Simulation summary

Crystal, Space group, Functional, Mean atomic volume [Å3/atom], expt.
orthorhombic Sr₂LaIr, Amm2, r2SCAN+rVV10, 37.3, -
RaSr3I8, R-3m, r2SCAN+rVV10, 47.6, -
rhombohedral cerous formate, R3m, r2SCAN+U, 10.4, "volume 10.49 Å³/atom (296 K, diffraction)"
triclinic C₁₅H₁₁ClN₂O₃, P-1, r2SCAN+rVV10, 10.5, -
monoclinic SrF₃, P2₁/m, r2SCAN, 14.0, -
cubic BiTi₄S₈, F-43m, r2SCAN, 21.6, -
trigonal Ca₂PtGa₆, P-3m1, r2SCAN, 18.9, -
monoclinic Nb₆CP₂, C2/m, r2SCAN, 15.2, -